Simulation summary

## FeBaSi4O10 (P4/ncc)
r2SCANh results
V/N: 14 Å³/atom
experimental value: volume = 14.19 Å³/atom (diffraction)

## NiSO4 (Cmcm)
AM05 results
V/N: 11 Å³/atom
experimental value: volume = 10.68 Å³/atom (diffraction)

## intermetallic PrPt2 (Fd-3m)
PBEsol results
V/N: 19 Å³/atom
experimental value: volume = 19.09 Å³/atom (diffraction)

## potassium fluoride (Fm-3m)
PBE+D3 results
V/N: 19 Å³/atom
experimental value: volume = 19.11 Å³/atom (diffraction)

## gadolinium aluminate perovskite
AM05 results
V/N: 10 Å³/atom
experimental value: volume = 10.38 Å³/atom (295 K, diffraction)

## uraninite (uranium dioxide)
vdW-DF3-opt2 results
V/N: 13 Å³/atom
experimental value: volume = 13.63 Å³/atom (diffraction)

## δ-erbium(III) sulfide (P21/m)
optB88-vdW results
V/N: 23 Å³/atom
experimental value: volume = 22.95 Å³/atom (diffraction)

## rock-salt titanium carbide
optB88-vdW results
V/N: 10 Å³/atom
experimental value: volume = 10.13 Å³/atom (diffraction)

## sillenite-type bismuth silicon oxide
vdW-DF3-opt2 results
V/N: 16 Å³/atom
experimental value: volume = 15.63 Å³/atom (diffraction)

## chalcopyrite lithium gallium telluride
r2SCANh results
V/N: 30 Å³/atom

## lithium hydride (Fm-3m)
r2SCAN results
V/N: 8 Å³/atom
experimental value: volume = 8.45 Å³/atom (diffraction)

## half-Heusler PdErSb
vdW-DF-cx results
V/N: 23 Å³/atom

## cotunnite-type calcium hydride (Pnma)
LDA results
V/N: 11 Å³/atom
experimental value: volume = 11.98 Å³/atom (diffraction)

## Bi2Mo3O12 (P21/c)
r2SCAN+D4 results
V/N: 14 Å³/atom
experimental value: volume = 13.99 Å³/atom (diffraction)

## strontium nitrate (Pa-3)
BLYP results
V/N: 14 Å³/atom
experimental value: volume = 13.29 Å³/atom (173 K, diffraction)

## GaTb4SbS9 (Aea2)
HSE06+D3 results
V/N: 21 Å³/atom
experimental value: volume = 21.94 Å³/atom (293 K, diffraction)